{"formula": "monoclinic VTeO3F", "sg": "P21/m, no. 11", "xc": "PBE+U", "lattice constant a [Å]": 4.085, "lattice constant b [Å]": 6.482, "lattice constant c [Å]": 6.454, "β of the conventional cell [°]": 92.90}
{"formula": "tetragonal LaZnSbO", "sg": "P4/nmm, no. 129", "xc": "PBE", "lattice constant a [Å]": 4.247, "lattice constant c [Å]": 9.650, "density [g/cm³]": 6.526, "mean distance to the nearest neighbour [Å]": 2.579, "expt.": "a = 4.227, c = 9.538 Å (ZrCuSiAs type, tetragonal, 300 K, X-ray diffraction)"}
{"formula": "trigonal Hf2ZrS3Se3", "sg": "P3m1, no. 156", "xc": "r2SCAN+D3(BJ)", "lattice constant a [Å]": 3.694, "lattice constant c [Å]": 18.09, "density [g/cm³]": 6.067, "mean distance to the nearest neighbour [Å]": 2.600, "shortest distance from Hf to its first shell of neighbours [Å]": 2.538, "longest distance from Hf to its first shell of neighbours [Å]": 2.664}
{"formula": "cubic MnTe2", "sg": "Pa-3, no. 205", "xc": "PBEsol", "lattice constant a [Å]": 6.276, "density [g/cm³]": 8.333, "mean distance to the nearest neighbour [Å]": 2.587}
{"formula": "monoclinic Nb2WTiO8", "sg": "Pm, no. 6", "xc": "PBE", "lattice constant a [Å]": 4.881, "lattice constant b [Å]": 2.899, "lattice constant c [Å]": 9.771, "density [g/cm³]": 6.552, "mean distance to the nearest neighbour [Å]": 1.998, "β of the conventional cell [°]": 90.94}
{"formula": "orthorhombic WMoO6", "sg": "Pmm2, no. 25", "case": "-1.5% biaxial strain in the (001) plane", "xc": "PBEsol", "lattice constant a [Å]": 3.713, "lattice constant b [Å]": 7.386, "lattice constant c [Å]": 4.004, "density [g/cm³]": 5.682, "mean distance to the nearest neighbour [Å]": 1.805, "shortest distance from W to its first shell of neighbours [Å]": 1.758}
{"formula": "β-MgCl2", "sg": "P-3m1, no. 164", "xc": "PBE+D3(BJ)", "lattice constant a [Å]": 3.621, "lattice constant c [Å]": 5.846, "density [g/cm³]": 2.382, "mean distance to the nearest neighbour [Å]": 2.503, "expt.": "a = 3.641, c = 5.927 Å (diffraction); MgCl2 (rhombohedral, R-3m): density = 2.32 g/cm³"}
{"formula": "MnP-type NiSi", "sg": "Pnma", "case": "+0.5% uniaxial strain along [010]", "xc": "PBEsol", "lattice constant a [Å]": 5.128, "lattice constant b [Å]": 3.332, "lattice constant c [Å]": 5.538, "density [g/cm³]": 6.092, "mean distance to the nearest neighbour [Å]": 2.266, "shortest distance from Ni to its first shell of neighbours [Å]": 2.266, "expt.": "NiSi (orthorhombic Pnma): a = 5.178, b = 3.331 Å (Pnma setting, powder XRD, on the paper's own axes); unstrained NiSi (Pnma): density = 5.93 g/cm³"}